BaYPd4 (F-43m, no. 216)
functional: RPA@r2SCAN
formation energy per atom: -0.61 eV per atom

MnS (manganese sulfide) (Fm-3m, no. 225)
functional: DFT (r2SCAN)
remark: not the ground state
mean atomic volume: 17.8 A^3/atom
observed: volume 17.82 Å³/atom (diffraction)

Ba3Au2Zn2P4 (P-3m1, no. 164), biaxial ε∥ = -1%, (0001) plane
functional: DFT (PBEsol)
near-Fermi-level density of states (DOS, window half-width ≈ 0.4 eV): 0.210 states/eV per atom
average of the two in-plane principal stresses (tension taken as positive): -1.192 GPa

MgBePb2P4 (I-4, no. 82)
functional: DFT (r2SCAN)
elastic stiffness coefficient c13: 46.45 GPa
elastic stiffness coefficient c33: 99.57 GPa
elastic stiffness coefficient c44: 44.14 GPa
νH: 0.270
longitudinal acoustic velocity (polycrystalline average): 4.599 km/s
polycrystalline transverse sound velocity: 2.582 km/s

BeCaO2 (I-42d, no. 122), biaxial ε∥ = +1.5%, (001) plane
functional: HSE06+BSE
lowest direct exciton binding energy: 0.793 eV
reflectivity R(λ = 589 nm): 10.27 %
index of refraction n for 589 nm light: 1.943

ZnAlInS2Te2 (C2)
functional: DFT-LDA
remark: doubtful
reciprocal of the direction-averaged inverse hole effective mass: 0.319 m₀

open-framework silicon (Si24), under +3.38% shear between [010] and [100]
functional: LAK
strain energy: 4.537 meV atom⁻¹
shear stress τ: 1.970 GPa

Bi2GeN2O2 (P-3m1, no. 164)
functional: DFT-LDA
calculated Eg (direct): 0.839 eV

Cu3Au-type Pt3Sn
functional: r2SCAN-L
near-Fermi-level density of states (DOS, window half-width ≈ 0.2 eV): 0.302 states/eV per atom
average vF: 2.940 10⁵ m/s

MgVBr6 (R-3, no. 148), biaxial ε∥ = -3%, (0001) plane
functional: MACE-MPA-0 (machine-learned potential)
mean atomic volume: 26.3 A^3/atom

NiAs-type magnesium telluride, uniaxial strain ε = +0.5% along [1-100]
functional: MACE-MPA-0+D3(BJ) (machine-learned potential)
strain energy: 0.130 meV atom⁻¹
uniaxial stress (tension positive): 0.329 GPa

TiNiSi3 (Cmmm, no. 65)
functional: PET-OMat-S (machine-learned potential)
lowest zone-centre optic mode frequency (negative when imaginary): 39.77 cm^-1